Formula & Symmetry & System & Method & Remark & Result & experimental value \\
\hline
Cd4LaY & F-43m & - & PET-OMAD-S (machine-learned potential) & - & E_f -0.33 eV per atom & - \\
SrAg5 & F-43m & - & r²SCAN & - & bulk resistivity at room temperature 19.8 μΩ-cm & - \\
SnPb2SiO8 & Cmmm & - & r²SCAN & - & calculated E_g^dir 0.229 eV & - \\
MgCd2Zn2Se5 & R3m & - & r²SCAN & without LO-TO splitting & highest phonon wavenumber at q = 0 (without LO–TO splitting) 315 cm^-1 & - \\
L10 CoPt & - & +1.2% uniaxial strain along [110] & HSE06 & - & electronic DOS in a window of about ±0.2 eV centered on the Fermi energy 0.390 states/eV per atom; spin polarization near the Fermi level -44.70 %; highest spin moment of any atom 2.363 μ_B & CoPt (P4/mmm): ordered moment = 1.7 μB (for Co, on a powder) \\
Cs2HfF6 & Fm-3m & - & GGA-PBEsol & - & electron effective mass 0.49 m_0 & - \\
CsKSeF6 & P312 & - & GGA-PBEsol & - & shear modulus (VRH average) 6.37 GPa; Young's modulus (Voigt–Reuss–Hill average) 16.92 GPa; elastic stiffness coefficient c11 31.91 GPa; elastic stiffness coefficient c12 20.17 GPa; elastic stiffness coefficient c13 10.67 GPa & - \\
WCoPt & Imm2 & -1% uniaxial strain along [010] & PET-OMat-S (machine-learned potential) & without LO-TO splitting & highest phonon wavenumber at q = 0 (without LO–TO splitting) 212 cm^-1 & - \\